Computed values

orthorhombic CoCu3 (space group Pmmm, #47) by SevenNet-l3i5 (machine-learned potential) -> E_f 0.09 eV per atom
trigonal Ba3SrTa2O9 (space group P-3m1, #164) by r²SCAN (remark: doubtful: it includes the strain energy of another functional's geometry) -> E_f -3.28 eV per atom
Sr3GaN3 (space group P63/m) by GGA-PBEsol -> V/N 18.8 Å3/atom [experiment: volume = 19.25 Å³/atom (235 K, diffraction)]
hexagonal NaSnP (space group P6_3mc, #186) by GGA-PBEsol -> Voigt–Reuss–Hill shear modulus 20.66 GPa, VRH Young's modulus 51.51 GPa, elastic constant C11 83.54 GPa, elastic constant C12 20.45 GPa, elastic constant C13 16.42 GPa
4H-SiC, -1% biaxial strain parallel to (0001) by GGA-PBEsol -> a-axis length 3.049 Å, cell length c 10.10 Å, crystallographic density D_x 3.275 g/cm3, average nearest-neighbor distance ⟨d_NN⟩ 1.872 Å, shortest center-to-vertex distance in the Si coordination polyhedron 1.871 Å, largest Si–ligand distance in the first coordination shell 1.893 Å [experiment: unstrained SiC (4H, P63mc): a = 3.073, c = 10.05 Å; unstrained SiC (mixed 4H and 6H, P63mc): density = 3.21 g/cm³ (ceramic, sintered with 1.5 wt% C added, about 0.6 wt% O in powder)]
tetragonal PbSn5O6 (space group P4mm, #99), -1.5% biaxial strain parallel to (001) by rev-vdW-DF2 -> a-axis length 3.813 Å, cell length c 14.94 Å, crystallographic density D_x 6.855 g/cm3, average nearest-neighbor distance ⟨d_NN⟩ 2.234 Å, shortest center-to-vertex distance in the Sn coordination polyhedron 2.219 Å, largest Sn–ligand distance in the first coordination shell 2.254 Å
orthorhombic MnFeNi2 (space group Imm2, #44) by GGA-PBEsol -> V/N 10.6 Å3/atom
trigonal In3AlP3As (space group P3m1, #156) by GW (G₀W₀@PBE) -> theoretical smallest valence-to-conduction band gap at the same k-point 1.225 eV